Simulation summary

MgZn2-type Os2Sc / MACE-MPA-0 (a learned potential that was trained on PBE), at its own relaxed structure and not DFT's / mean atomic volume: 16.8 Å³ per atom
wurtzite MgTe [P6_3mc] / SCAN / mean atomic volume: 33.6 Å³ per atom [measured: volume = 33.00 Å³/atom (diffraction)]
A7 Sb / BEEF-vdW / mean atomic volume: 34.2 Å³ per atom [measured: volume = 29.96 Å³/atom (4 K, diffraction)]
tetragonal Ta2NiO6 [P4_2/mnm] / PBE+D3 / mean atomic volume: 11.4 Å³ per atom [measured: volume = 11.33 Å³/atom (diffraction)]